pyrite-type PtSb2 (space group Pa-3) by LDA (remark: without LO-TO splitting) => highest optical phonon frequency at Γ 197 cm-1; vs measured: highest zone-centre phonon = 202 cm⁻¹ (single crystal, 295 K, far-infrared reflectivity)
Cu₄OS (space group P4̄3m), -2% uniaxial strain along [111] by PBEsol => average volume per atom 15.6 Å³/atom
intermetallic PtRhCo₂ (space group R3̄m) by PBE => net magnetic moment μ 1.14 μB per atom
Ag2V3S6Te (space group P-62m), +1.2% uniaxial strain along [1-100] by r2SCAN => average lateral strain -0.237 %
MgSn₄S₃Se₂ (space group Cm) by SevenNet-0 (machine-learned potential) (remark: without LO-TO splitting) => highest optical phonon frequency at Γ 228 cm-1
intermetallic LaPd₂Ga₃ (space group P6/mmm) by WC => electronic DOS in a window of about ±0.2 eV centered on the Fermi energy 0.405 states/eV per atom
barium calcium titanium oxide BaCaTi₂O₆ (space group Fm3̄m), -1.5% biaxial strain in the (111) plane by PBEsol (remark: doubtful: the result may have an error that comes from the set-up or the analysis) => hole effective mass m_h* harmonically averaged over directions 1.121 m_0
Pt7NiGe2Si6 (space group Pm), -1.6% uniaxial strain along [100] by LDA => lattice constant a 7.971 angstrom, b 3.618 angstrom, lattice parameter c 8.125 angstrom, mass per unit volume 12.34 g/cm^3, nearest-neighbor distance averaged over all atoms 2.378 angstrom, shortest center-to-vertex distance in the Ni coordination polyhedron 2.335 angstrom
P₂TaNbO₈ (space group I4̄m2) by LDA => mass per unit volume 6.168 g/cm^3, nearest-neighbor distance averaged over all atoms 1.649 angstrom, lattice constant a 6.565 angstrom, lattice parameter c 5.794 angstrom, ⟨d⟩ from the P site to its 4 NNs 1.546 angstrom
La₂Ru₆SiGe₃ (space group P6̄m2), -3.6% biaxial strain in the (0001) plane by PBEsol => calculated E_g 0.00 eV
wurtzite GaN, +1.2% uniaxial strain along [1-100] by optB88-vdW => calculated direct band gap 1.611 eV; vs measured: unstrained GaN (2H, P63mc): band gap = 3.5 eV (2 K, gap at Gamma)
intermetallic MgPt (space group P2₁3) by PET-MAD-S 1.6 (machine-learned potential) => formation energy per atom -0.75 eV/atom; vs measured: formation enthalpy = -157 kJ/mol (give or take 0.022, at 298 K, by solution calorimetry)